α-Li2Te2O5: theory against experiment

Volume
- calculated, r2SCAN+D4: 13.7 Å³/atom
- calculated, r2SCAN+rVV10: 13.51 Å³/atom
- calculated, DFT-r2SCAN: 14.19 Å³/atom
- lab: 13.79 Å³/atom (diffraction)